Calculated properties

crystal, space group, case, functional, remark, result, expt.
BiNb₂Te₃, P3̄m1, -, rev-vdW-DF2, -, ΔHf 0.03 eV per atom, -
Cs₂LiIrO₆, Fm3̄m, -, GGA-PBEsol, without LO-TO splitting, maximum zone-center phonon frequency (no LO-TO splitting) 736 cm-1, -
Hf4AlC3, P63/mmc, -, r²SCAN, -, V/N 14.5 Å^3/atom, -
RbLiCuAs, P2₁/m, biaxially strained by +2% in the (001) plane, TASK, doubtful, hole effective mass (harmonic mean over directions) 0.364 mₑ, -
ordered Mg₀.₂₅Cd₀.₇₅Se₀.₇₅Te₀.₂₅, Amm2, fixed MgZn₃Se₃Te cell, r2SCAN-L, "doubtful: a control may not isolate what it is meant to, or may not be quite as described", hole effective mass (harmonic mean over directions) 0.360 mₑ, -
ordered Na₀.₂₅Li₀.₇₅NbO₃, Im3̄m, -, r²SCAN, doubtful, hole effective mass (harmonic mean over directions) 1.595 mₑ, -
ordered Si₀.₃Ge₀.₇, I4̄m2, "+2.4% strain along [100], no Poisson relaxation", Tersoff (force field), -, "E_strain 6.276 meV atom⁻¹; uniaxial stress (+ tensile, − compressive) 3.793 GPa", -
In₄B₃N₂As₅, R3m, -, GGA-PBEsol, -, V/N 17.0 Å^3/atom, -
Ir2VAl, Fm-3m, -, RPA@PBEsol, doubtful: it includes the strain energy of another functional's geometry, ΔHf -0.62 eV per atom, -
SrGaTaO₅, C2/c, -, GGA-PBEsol, -, bulk modulus 112 GPa, -
TiNb₄, C2/m, -, GGA-PBEsol, -, bulk modulus 168 GPa, -
CaOsFeP2, I-4m2, -, MACE-MPA-0 (machine-learned potential), -, bulk modulus 87 GPa, -
CoAu₅, P4/mmm, "+1.5% biaxial strain parallel to (001), zero out-of-plane strain", GGA-PBEsol, -, theoretical energy band gap 0.00 eV, -
VMnFeMg, F-43m, -, GGA-PBEsol, doubtful; without LO-TO splitting, maximum zone-center phonon frequency (no LO-TO splitting) 380 cm-1, -
TaV₃Cu₂, P1̄, -, GGA-PBEsol, -, V/N 13.3 Å^3/atom, -
ordered PtSi₀.₂₅Ge₀.₇₅, Pm, biaxially strained by +2% in the (100) plane, MACE-MPA-0 (machine-learned potential), -, E_strain 6.538 meV atom⁻¹; average in-plane stress (tensile positive) 3.146 GPa, -
MoTaS₄, P6̄m2, -, LDA, -, "near-Fermi-level density of states (DOS, window half-width ≈ 0.2 eV) 0.405 states/eV per atom", -
CrNiF6, R-3, -3% biaxial strain in the (0001) plane, r2SCAN0, -, theoretical energy band gap 3.68 eV, -
Sc₃PS₂, C2/c, -, r²SCAN, -, length of lattice vector a 6.445 Å; unit-cell edge length b 11.15 Å; lattice constant c 6.439 Å; crystal density 3.503 g/cm^3; ⟨dNN⟩ 2.597 Å; β (conventional cell) 109.6 degrees, -
Li₃SbS₄, I4/mmm, under 4.5 GPa pressure, r²SCAN, -, volumetric strain -7.456 %, -
tetragonal LaVO₄, -, -, WC, -, theoretical energy band gap 3.08 eV, "LaVO4 (monoclinic monazite, P21/c): band gap = 3.4 eV (powder, 300 K, diffuse reflectance)"
FeCo₂Sn, P4/mmm, biaxially strained by +1.6% in the (001) plane, MACE-MPA-0 (machine-learned potential), -, V/N 13.5 Å^3/atom, -
As₃Al₅N₇P, P3m1, fixed In₃Al₅N₇P cell, BEEF-vdW, -, "near-Fermi-level density of states (DOS, window half-width ≈ 0.4 eV) 0.144 states/eV per atom", -
Zn₅HgSe₃Te₃, P3m1, under 0.5 GPa pressure, LDA, -, V/N 25.1 Å^3/atom, -